Calculated properties

NaMnO4 (I4_1/a, No. 88)
functional: DFT (r2SCAN)
net spin moment: 0.0 Bohr magnetons per atom

Li3Sn (R-3m, No. 166)
functional: DFT (r2SCAN)
volume: 18 Å3/atom

Cs3MgI5 (I4/mcm)
functional: r2SCAN+rVV10
net spin moment: 0.0 Bohr magnetons per atom

CdZnSe2 (P-4m2, No. 115)
functional: r2SCAN+rVV10
E_f: -0.8 eV atom⁻¹

ZnBe4S5 (C2, No. 5)
functional: r2SCAN's bands fitted to HSE06's (with spin-orbit coupling)
HSE06+SOC band gap of the bands used: 4.07 eV

cuprostibite (Cu2Sb), compare: elements
functional: DFT-LDA
V_LDA: 15.26 Å3/atom
E_f (LDA): 0.016 eV atom⁻¹
measured: volume = 16.28 Å³/atom (diffraction), formation enthalpy = -12.6 kJ/mol, or -0.0435 eV/atom (298 K)

Li2O2 (Pmmn, No. 59)
functional: DFT (r2SCAN)
E_f: -1.5 eV atom⁻¹
measured: Li2O2 (P63/mmc): formation enthalpy = -633 kJ/mol, or -1.64 eV/atom (298 K)

La4PaRu2 (C2/c, No. 15)
functional: DFT (r2SCAN)
E_f: -0.4 eV atom⁻¹

Pb4Bi (R-3m)
functional: r2SCAN+rVV10
net spin moment: 0.0 Bohr magnetons per atom

CsSb2F7 (C2, No. 5), nonmagnetic calculation
functional: DFT (r2SCAN)
E_f: -2.6 eV atom⁻¹

NaZnF3 (R3c, No. 161)
functional: DFT (r2SCAN)
remark: without LO-TO splitting
highest optical phonon frequency at Γ: 512 cm-1

Rb2PdO2 (Immm, No. 71)
functional: a learned potential, harmonic, on a structure that the potential relaxed and DFT didn't
MLIP-predicted lowest ω_opt(Γ) (< 0 if imaginary): 70 cm-1
highest Γ-point phonon frequency without LO-TO splitting (machine-learning potential): 518 cm-1
lowest phonon frequency at cell-doubling wavevectors from a machine-learning potential (negative if imaginary): 40 cm-1
wavenumber of the largest imaginary mode from a machine-learned force field (written as negative, 0 if absent): 0 cm-1
highest phonon frequency from a machine-learned interatomic potential: 589 cm-1
average phonon frequency from a machine-learning interatomic potential: 230 cm-1